First-principles data

HSE06@PBE predicts that BaCO3 [Pnma] has a theoretical minimum vertical band gap of 6.384 eV.
PET-OMat-S (machine-learned potential) predicts that CoNiGe2Si2 [R-3m, No. 166] has a bulk modulus of 140 GPa.
mBJ predicts that In3Ga3AsP2Sb3 [Pm, No. 6] has a harmonic average of the effective mass of holes over crystal directions of 0.141 m_e.
revPBE predicts that a PtCuAl4(100) slab [I422, No. 97] (film thickness 6.0 Å) (remark: doubtful: it includes the strain energy of another functional's geometry) has a γ_surf of 1.38 J m⁻².
vdW-DF2 predicts that P substituting for S (site 5 of 6) in HgZn2S3 [P3m1] (1 in 18) (remark: doubtful: it includes the strain energy of another functional's geometry) has a substitution energy E_sub of 1.67 eV.
r2SCAN predicts that Na4Ni2AlGaF14 [C2/m, No. 12] (remark: not the ground state) has a magnetic moment of 0.18 μ_B/atom.
PW91 gives a neutral Ta vacancy (site 1 of 3) in Ta3NbO10 [Amm2] (28-atom cell, from the pure elements) (remark: doubtful: it includes the strain energy of another functional's geometry) a ΔEf of 18.83 eV.
PBEsol gives Sn2Si4C5Ge [Cm] an electronic DOS in a window of about ±0.4 eV centered on the Fermi energy of 0.076 states/eV per atom.
PBE gives the (100) surface of Hf2Zr2AuCu [C2/m] (22.5 Å film) a work function of 3.90 eV.
PBE predicts that a neutral Hf vacancy in a sheet of HfTaS2Te2 (36-atom cell) has an electronic DOS in a window of about ±0.4 eV centered on the Fermi energy of 0.420 states/eV per atom.
r2SCAN+D4 predicts that phosphorus at the selenium position (P_Se) (site 1 of 3) in InGa3Se3S [P3m1, No. 156] (on 1 of 12 sublattice sites) has a substitution energy E_sub of 1.59 eV.
rSCAN predicts that Sn3Ge [Cc] (remark: doubtful: it includes the strain energy of another functional's geometry) has a mixing enthalpy (reference states: Sn and Ge, both in space group Ia-3) of 14.62 meV per atom.
PBEsol predicts that a Hg2SeTe(11-20) slab [R3m, No. 160] (film thickness 4.5 Å) has a conduction band minimum below the vacuum level of 3.96 eV.
PBE+D3(BJ) gives α-PtO2 [P-3m1] a unit-cell edge length a of 3.141 angstrom, a lattice parameter c of 4.153 angstrom, a D_calc of 10.62 g/cm3, a nearest-neighbor distance averaged over all atoms of 2.041 angstrom and an average layer-to-layer distance of 4.153 angstrom. When it is measured, a = 3.1, c = 4.16 Å (powder) and the density is 10.2 g/cm³.
PBE gives W3Mo2 [C2/m, No. 12] an electronic DOS in a window of about ±0.2 eV centered on the Fermi energy of 0.500 states/eV per atom.
LDA gives NbMnGe [P-62m] a formation enthalpy of -0.38 eV/atom.